Calculated properties

Formula; Space group; Case; measured; Method; Result
C6H6Br2N2O; P-1; -; -; r²SCAN0; calculated Eg (direct) 4.333 eV
MgAl2SnO6; P-3m1; at 6 GPa; -; r²SCANh; "calculated Eg (direct) 1.583 eV; median optical excitation energy 12.31 eV"
beta-manganese dioxide; -; -; band gap 0.26 eV (powder), ordered moment 2.34 μB (for Mn); HSE06 hybrid DFT; "calculated Eg (direct) 1.770 eV; highest spin moment of any atom 2.540 μ_B"
CdSb4Te7; P-3m1; -; -; HSE06 hybrid DFT; calculated Eg (direct) 0.463 eV
Be2SnPbPAs3; P1; -; -; N12; calculated Eg (direct) 0.352 eV
C8H6O4; P-1; at 1 GPa; -; HSE06+D3(BJ); calculated Eg (direct) 3.730 eV
SbO2IF8; P2_1/c; -; -; HSE06+D3(BJ); calculated Eg (direct) 4.965 eV
C5H5N3O; P-1; at 2 GPa; -; HSE06+D3(BJ); calculated Eg (direct) 3.724 eV